formula; symmetry; case; experiment; theory; remark; result
C6Cl2N2S4; P21/c; external pressure of 2 GPa; C6Cl2N2S4 (P21/c) at ambient pressure: volume 16.90 Å³/atom (293 K, diffraction); r2SCAN+D4; -; volume 15 Å³ per atom
Ga5PAs3Sb; Imm2; -; -; DFT (r2SCAN); -; mean electron effective mass 0.06 electron masses
CsSn2Br5; I4/mcm; +3% uniaxial strain parallel to [110]; -; DFT (PBEsol); doubtful; hole mass (harmonic mean over directions) 1.677 m_e
CoRu2Cu; P4/mmm; -; -; DFT (r2SCAN); -; "density 10.76 g/cm³; mean distance to the nearest neighbour 2.567 Å; lattice constant a 2.612 Å; lattice constant c 7.346 Å; mean distance from the Ru site to its 12 nearest neighbours 2.607 Å"
CaMg2BN3; I4/mmm; -; -; DFT (PBEsol); -; bulk modulus 103 GPa
NaBa4Ta3O12; Im-3m; -; -; HSEsol+SOC; -; "calculated smallest direct gap 4.494 eV; hole mass (harmonic mean over directions) 0.902 m_e"
layered perovskite Sr2Nb2O7; Cmc21; -2.4% uniaxial strain parallel to [001]; -; DFT (r2SCAN); doubtful; hole mass (harmonic mean over directions) 2.553 m_e
Cu6Si2O7; C2/m; -; -; MACE-MPA-0 (machine-learned potential); -; lowest optical phonon at the zone centre (negative if imaginary) -41.28 cm⁻¹
GaAlS3; Cmc21; -; -; rev-vdW-DF2; -; calculated band gap 2.4 eV
AuZn5; Cmmm; -; -; MACE-MPA-0 (machine-learned potential); -; lowest optical phonon at the zone centre (negative if imaginary) 56.43 cm⁻¹
Sn4SeS3Te4; Cm; strained +1.2% in shear between [010] and [100]; -; r2SCAN+D3(BJ); -; "mean distance to the nearest neighbour 2.720 Å; shortest distance from S to its first shell of neighbours 2.612 Å; longest distance from S to its first shell of neighbours 2.661 Å"
Hf3Ru4Ge4; Immm; -; -; DFT (PBEsol); -; volume 16 Å³ per atom